Computed values

| crystal | space group | case | functional | result | expt. |
|---|---|---|---|---|---|
| Ni4FeGdSi3 | P4/mmm, tetragonal | - | DFT-r2SCAN | mean atomic volume 13 A^3/atom | - |
| SrPd2Hg | Fm-3m | - | DFT-r2SCAN | crystal density 10.06 g/cm3; signed distance to the hull of all other phases (positive above) 138 meV/atom; E_coh per atom 3.03 eV atom⁻¹; DOS at EF 0.44 per eV per atom | - |
| Ni5La2B4 | C2/m, monoclinic | - | DFT-PBE | formation energy per atom -0.4 eV atom⁻¹ | - |
| WTa3C3 | R3m, rhombohedral | compare: mixture | BEEF-vdW against the same mixture | reaction energy for formation from competing phases with the BEEF-vdW functional 27 meV/atom | - |
| copper niobium selenide | I-42m, tetragonal | - | vdW-DF-cx | crystal density 5.95 g/cm3; signed distance to the hull of all other phases (positive above) 64 meV/atom | - |
| CrFe3O6 | Cm, monoclinic | - | r2SCAN+U | maximum on-site magnetic moment 3.91 μB; saturation magnetic polarisation Js 0.32 T; energy by which FM order is favored over the best competing order -194 meV per magnetic atom | - |
| TlIrOCl4 | C2/m | - | vdW-DF3-opt2 | E_exfol 18.7 meV/Å^2; monolayer ionization potential 6.86 eV; net magnetic moment per unit area of a freestanding monolayer 0 μB per nm²; computed band gap shift of the free-standing single layer relative to the bulk 0.00 eV; vacuum level offset ΔE_vac between the two sides of an isolated layer 0.00 eV | - |
| In2AgTe4 | I-4, tetragonal | - | r2SCAN+rVV10 | mean atomic volume 33 A^3/atom | - |
| La2Co2O5 | I-42m | - | DFT-r2SCAN | mean atomic volume 14 A^3/atom | - |
| Th3Ca3Sb2Se6 | C2, monoclinic | - | DFT-r2SCAN | crystal density 6.77 g/cm3; signed distance to the hull of all other phases (positive above) 119 meV/atom; E_coh per atom 4.97 eV atom⁻¹ | - |
| zirconium dichloride | P2/m, monoclinic | - | r2SCAN+D4 | mean atomic volume 25 A^3/atom | ZrCl2 (R3m): volume = 21.33 Å³/atom (diffraction) |
| Ag3K2CsP2 | R-3m, rhombohedral | - | DFT-HSE06 | computed E_gap 1.6 eV | - |